Computed values

## wittichenite BiCu3S3
r²SCAN results
bulk modulus B_0: 47 GPa

## LaNiRu [Imma]
r²SCAN results
bulk modulus B_0: 128 GPa

## Ba2CaIrO6 [Fm-3m]
r²SCAN results
bulk modulus B_0: 122 GPa

## Sc3Zr7W2N12 [C2/m]
r²SCAN results
bulk modulus B_0: 263 GPa

## CaMgCl4 [I41/a]
r²SCAN+rVV10 results
bulk modulus B_0: 42 GPa

## Mo5ReSi2 [P4mm]
PBEsol results
bulk modulus B_0: 270 GPa

## W4Co15 [P63/m]
r²SCAN results
bulk modulus B_0: 224 GPa

## LaInS3 [Pnma]
r²SCAN results
bulk modulus B_0: 72 GPa

## SiC [Aem2]
r²SCAN results
bulk modulus B_0: 202 GPa
measured: SiC (phase not stated): bulk modulus 210 GPa (polycrystal, 298 K)

## Sc3GeS2 [Immm]
r²SCAN results
bulk modulus B_0: 94 GPa

## Li2TiTeO6 [Pnn2]
r²SCAN results
bulk modulus B_0: 112 GPa

## CsLaF4 [Pnma]
r²SCAN results
bulk modulus B_0: 58 GPa

## Nd2HfBO2N3 [Pnma]
r²SCAN results
bulk modulus B_0: 171 GPa

## CdGa2Se4 [R3]
r²SCAN+rVV10 results
bulk modulus B_0: 35 GPa
measured: CdGa2Se4 (I-4): bulk modulus 41.5 GPa (experimental value quoted from Grzechnik et al.)

## CeTaC2 [Pnma]
r²SCAN results
bulk modulus B_0: 193 GPa

## chalcopyrite Ga0.5Al0.5As [I-42d]
r²SCAN+rVV10 results
bulk modulus B_0: 76 GPa